DFT results

Q: What does MACE-MPA-0 (machine-learned potential) give for Mg3Co4Ga [P4/mmm] (remark: without LO-TO splitting)?
A: The highest optical phonon frequency at Γ is 278 cm-1.

Q: What does PET-OMAD-S+D3(BJ) (machine-learned potential) give for Al5PAs2Sb2 [I-4m2] (remark: without LO-TO splitting)?
A: The highest optical phonon frequency at Γ is 404 cm-1.

In the lab, unstrained SrAlGeH (P3m1) shows a highest zone-centre phonon of 1220 cm⁻¹ (powder, FT-IR absorption in a KBr pellet).
Task: estimate the PBEsol result for trigonal SrAlGeH [P3m1] (+1% biaxial strain in the (10-10) plane) (remark: without LO-TO splitting).
Answer: highest optical phonon frequency at Γ 1207 cm-1

Task: estimate the MACE-MPA-0 (machine-learned potential) result for VMoPt4 [Pmmm] (remark: without LO-TO splitting).
Answer: highest optical phonon frequency at Γ 217 cm-1

Q: What does PET-OMat-S (machine-learned potential) give for orthorhombic Ag₃NbS₂Se₂ [Cmm2] (remark: without LO-TO splitting)?
A: The highest optical phonon frequency at Γ is 379 cm-1.

As measured, CO2 (alpha-CO2 (cubic), Pa-3) has a highest zone-centre phonon of 2344 cm⁻¹ (film, 65 K, infrared transmission spectroscopy).
Q: What does HSE06+D3 give for orthorhombic carbon dioxide (CO₂) [Pbcn] (remark: without LO-TO splitting)?
A: The highest optical phonon frequency at Γ is 2461 cm-1.

Task: estimate the HSEsol result for MgZnPb [P63/mmc] (remark: without LO-TO splitting).
Answer: highest optical phonon frequency at Γ 241 cm-1

Task: estimate the HISS result for tetragonal TiNbBi [P4/nmm] (remark: without LO-TO splitting).
Answer: highest optical phonon frequency at Γ 286 cm-1

Task: estimate the Stillinger-Weber (force field) result for trigonal Hg₂CdSeTe₂ [P3m1] (remark: without LO-TO splitting).
Answer: highest optical phonon frequency at Γ 237 cm-1

Q: What does PBEsol give for trigonal CoAg₃Sn₄ [P3̄m1] (remark: without LO-TO splitting)?
A: The highest optical phonon frequency at Γ is 225 cm-1.

Task: estimate the PBEsol result for beta-manganese pyrovanadate [C2/m] (-2.4% biaxial strain in the (001) plane, other dimensions held) (remark: doubtful: it relaxed to a cell whose proportions differ from the given one's by over 8%; without LO-TO splitting).
Answer: highest optical phonon frequency at Γ 769 cm-1

Task: estimate the HSE06 result for Cu2AuTe6 [P-31m] (remark: without LO-TO splitting).
Answer: highest optical phonon frequency at Γ 161 cm-1

Task: estimate the r2SCAN result for cubic LiTiRhSn [F4̄3m] (remark: without LO-TO splitting).
Answer: highest optical phonon frequency at Γ 413 cm-1

Q: What does PBEsol give for monoclinic Co₂IrPd [P2₁/m] (remark: without LO-TO splitting)?
A: The highest optical phonon frequency at Γ is 271 cm-1.

Q: What does SevenNet-0 (machine-learned potential) give for tetragonal Ta₂Ru₄CuNi [P4/mmm] (remark: without LO-TO splitting)?
A: The highest optical phonon frequency at Γ is 220 cm-1.

Task: estimate the SevenNet-0 (machine-learned potential) result for tetragonal Mg₄PtCu₃ [P4/mmm] (remark: without LO-TO splitting).
Answer: highest optical phonon frequency at Γ 283 cm-1

Q: What does PBEsol give for an atomically thin sheet of AmOI (remark: without LO-TO splitting)?
A: The highest optical phonon frequency at Γ is 441 cm-1.

Q: What does HSE06 give for Hf2CoCu3Al2 [P3m1] (remark: without LO-TO splitting)?
A: The highest optical phonon frequency at Γ is 342 cm-1.

Q: What does PET-OMat-S (machine-learned potential) give for orthorhombic Pt₆Co₅Si [Cmmm] (remark: without LO-TO splitting)?
A: The highest optical phonon frequency at Γ is 272 cm-1.

Task: estimate the r2SCAN+D3(BJ) result for CS14 [R-3m] (at 1.5 GPa) (remark: without LO-TO splitting).
Answer: highest optical phonon frequency at Γ 1551 cm-1

Task: estimate the MACE-MPA-0 (machine-learned potential) result for tetragonal MoAu₈ [I4/mmm] (remark: doubtful: it relaxed to a cell whose proportions differ from the given one's by over 8%; without LO-TO splitting).
Answer: highest optical phonon frequency at Γ 128 cm-1

Task: estimate the MACE-MPA-0 (machine-learned potential) result for tetragonal MgAu₄Sb₂ [P4₂/mnm] (remark: without LO-TO splitting).
Answer: highest optical phonon frequency at Γ 299 cm-1

Task: estimate the PET-OMat-S (machine-learned potential) result for tetragonal CrFe₂Ru [I4̄m2] (remark: without LO-TO splitting).
Answer: highest optical phonon frequency at Γ 237 cm-1

Q: What does r2SCAN give for triclinic GaSeO [P1] (remark: without LO-TO splitting)?
A: The highest optical phonon frequency at Γ is 627 cm-1.